DFT results

## Li3As (trilithium arsenide) in P6_3/mmc, #194
PBEsol+D3 results
volume: 15.2 Å3/atom
experimental value: volume 16.27 Å³/atom (diffraction)

## SnAl2Ga2O8 in C2/m, #12, +2% uniaxial strain along [001]
PET-OMAD-S (machine-learned potential) results
volume: 11.1 Å3/atom

## VTi3Si2Ge2 in Pmmm, #47, +1.6% biaxial strain in the (001) plane
PET-MAD-S 1.6 (machine-learned potential) results
volume: 15.1 Å3/atom

## ordered Ta0.25Nb0.75C in P-6m2, #187
PBE results
volume: 13.2 Å3/atom